DFT results

A neutral Cu-on-Au antisite defect (next to 10 Au and 2 Cu) in Au<sub>8</sub>Cu (I4/mmm) (27-atom simulation cell, Cu-rich chemical potentials) was studied in SevenNet-l3i5 (machine-learned potential), where its defect formation energy equals 0.02 eV.
A Se atom occupying a B lattice site in Sc<sub>3</sub>TlB (R-3m) (1/7 substitution) was studied in HISS, where its density of states within about 0.4 eV of the Fermi level equals 0.451 states/eV per atom.
Within PET-MAD-S 1.6 (machine-learned potential), Li2BaSiTe4 (I-42m) (remark: without LO-TO splitting) is found to have a top optical phonon of 360 cm-1.
Within HSE06, Pt<sub>3</sub>Ni<sub>4</sub>Al<sub>7</sub> (P4/mmm) is found to have a density of states within about 0.4 eV of the Fermi level of 0.305 states/eV per atom.
Within HSE06, HfZr2N2O3 (Cm) is found to have a calculated widest gap near the Fermi level of 4.115 eV and a calculated gap between filled and empty levels of 4.115 eV.
An Au atom occupying a Ge lattice site in orthorhombic copper germanium selenide (1/5 substitution) was studied in HSE06, where its density of states within about 0.4 eV of the Fermi level equals 0.222 states/eV per atom.
Within HSE06, RaMg<sub>2</sub>S<sub>3</sub>(010) (Immm) (t<sub>film</sub> = 5.2 Å) is found to have a calculated band gap of 3.81 eV.
Within HISS, Mg3HgZn4Te8 (P3m1) is found to have a calculated widest gap near the Fermi level of 1.760 eV and a calculated gap between filled and empty levels of 1.760 eV.
Within PET-MAD-S 1.6 (machine-learned potential), Mg4Cd5HgTe10 (C222) is found to have a transverse speed of sound in a polycrystal of 1.458 km/s and an elastic Debye temperature of 150.1 K.
A neutral Al-on-Co antisite defect in Zr<sub>3</sub>Co<sub>2</sub>PdAl<sub>3</sub> (P31m) (cell size N<sub>atoms</sub> = 27) was studied in v2-sregTM, where its density of states within about 0.4 eV of the Fermi level equals 0.502 states/eV per atom.
ordered Sc<sub>2</sub>Te<sub>1.5</sub>Se<sub>1.5</sub> (C2) was studied in r2SCAN, where its energy of formation equals -1.64 eV/atom.
A Zn atom occupying a Cu lattice site in UAuCu<sub>4</sub> (F-43m) (doped with 6.25% zinc) was studied in HSE06 (remark: not the ground state), where its density of states within about 0.4 eV of the Fermi level equals 0.355 states/eV per atom, its spin polarisation near the Fermi level equals -5.02 %, its net spin moment of the cell equals 9.073 μB and its largest spin moment on one atom equals 1.997 μB.
Within PBEsol, a film with its surfaces parallel to the (001) planes of TaSn (ca. 11 Å thick, outermost tin exchanged for germanium) is found to have a density of states within about 0.2 eV of the Fermi level of 0.519 states/eV per atom.
CaMgCu (Pbcm) was studied in LDA, where its density of states within about 0.4 eV of the Fermi level equals 0.545 states/eV per atom.
Y substituting for Ca in Ca6VO8 (Fm-3m) (1 in 12) was studied in rev-vdW-DF2+U (remark: doubtful: the average over energy may be far from the value at the Fermi level itself, and can even change the other way), where its density of states within about 0.4 eV of the Fermi level equals 0.092 states/eV per atom.
Within HISS, the (0001) surface of Co (P6/mmm) (5.6 Å film) (remark: doubtful: it includes the strain energy of another functional's geometry) is found to have a surface energy of 0.57 J/m2. Measurements on Co (Fm-3m) find a mean surface energy of 1.95 J/m² (solid-vapour, near melting point).
Within PBEsol, a neutral missing Al atom in Y<sub>3</sub>FeAl<sub>3</sub>Sn<sub>2</sub> (P-62m) (cell size N<sub>atoms</sub> = 27) is found to have a density of states within about 0.4 eV of the Fermi level of 0.584 states/eV per atom.
cubic cadmium sulfide (F-43m) was studied in PBEsol+D3(BJ), where its volume equals 24.4 Å³/atom. Measurements on it find a volume of 24.81 Å³/atom (diffraction).
Within PBEsol, a Bi atom occupying a W lattice site (site 2 of 2) in NbW<sub>2</sub>MoS<sub>8</sub> (Pmm2) (1/4 substitution) is found to have a density of states within about 0.4 eV of the Fermi level of 0.405 states/eV per atom.
Co<sub>2</sub>ZrGe<sub>2</sub> (I4/mmm) was studied in PBEsol, where its energy of formation equals -0.57 eV/atom.
Within MGGAC, the (001) surface of La2IrRhB2N2 (P-4m2) (15.0 Å film) is found to have a density of states within about 0.2 eV of the Fermi level of 0.223 states/eV per atom.
Within MS0, a neutral missing Al atom in MgGa<sub>6</sub>Al (P4/mmm) (32-atom supercell, elemental reference states) (remark: doubtful: it includes the strain energy of another functional's geometry) is found to have a defect formation energy of 0.21 eV.
Ru substituting for Sn in CaSnO3 (R-3) (1 in 8) was studied in r2SCAN, where its calculated widest gap near the Fermi level equals 0.989 eV and its calculated gap between filled and empty levels equals 0.793 eV. Experimentally, undoped CaSnO3 (R-3) has a band gap of 4.4 eV (powder, optical absorption).
Within EAM (force field), TiCoAl (I4mm) (remark: doubtful: it relaxed to a cell whose proportions differ from the given one's by over 8%) is found to have an elastic constant C44 of 63.49 GPa, a Poisson's ratio (Hill average) of 0.321, a longitudinal speed of sound in a polycrystal of 5.731 km/s, a transverse speed of sound in a polycrystal of 2.941 km/s and an elastic Debye temperature of 397.4 K.
Within AM05, a film with its surfaces parallel to the (110) planes of CaYS<sub>2</sub> (approx. thickness: 11 Å, orientation: {100} (parent cubic basis), substitution: Sr for outermost Ca) (remark: doubtful) is found to have a work function of 1.45 eV.
Within revM06, a Ti atom occupying a Nb lattice site (Ti(Nb)) in Cs2AgNbSe4 (Fddd, orthorhombic) (1 in 4) (remark: doubtful) is found to have a net spin moment of the cell of 1 μB.
A neutral Rh-on-P antisite defect in LaRh<sub>2</sub>P<sub>2</sub> (P3<sub>2</sub>21) (30-atom supercell, elemental reference states) was studied in HSE06 (remark: doubtful: it includes the strain energy of another functional's geometry), where its defect formation energy equals 1.97 eV.
Within PBEsol, a neutral Mn-on-Cr antisite defect in CrMn<sub>2</sub>Si (P4/mmm) (cell size N<sub>atoms</sub> = 32) is found to have a mean outward shift of the defect site's first shell of neighbours of 0.008 Å and a largest shift of a host atom of 0.033 Å.
Within HISS+SOC, PoBiBr (P3m1) is found to have a calculated smallest direct gap of 0.321 eV.
LiBeAs(11-20) (P6<sub>3</sub>mc) (t<sub>film</sub> = 5.8 Å) was studied in HSE06, where its mean distance to the nearest neighbour equals 2.319 Å, its distance between the film's outermost nuclei equals 4.104 Å and its shortest distance between two atoms equals 2.212 Å.
Within BEEF-vdW, a neutral missing Pt atom (next to 4 Ni and 8 Pt) in Pt<sub>6</sub>PdNi (P4/mmm) (32-atom supercell, elemental reference states) (remark: doubtful: it includes the strain energy of another functional's geometry) is found to have a defect formation energy of 0.57 eV.
Tl<sub>3</sub>InSc<sub>4</sub>O<sub>8</sub> (Pm) was studied in PBEsol, where its volume equals 17.3 Å³/atom.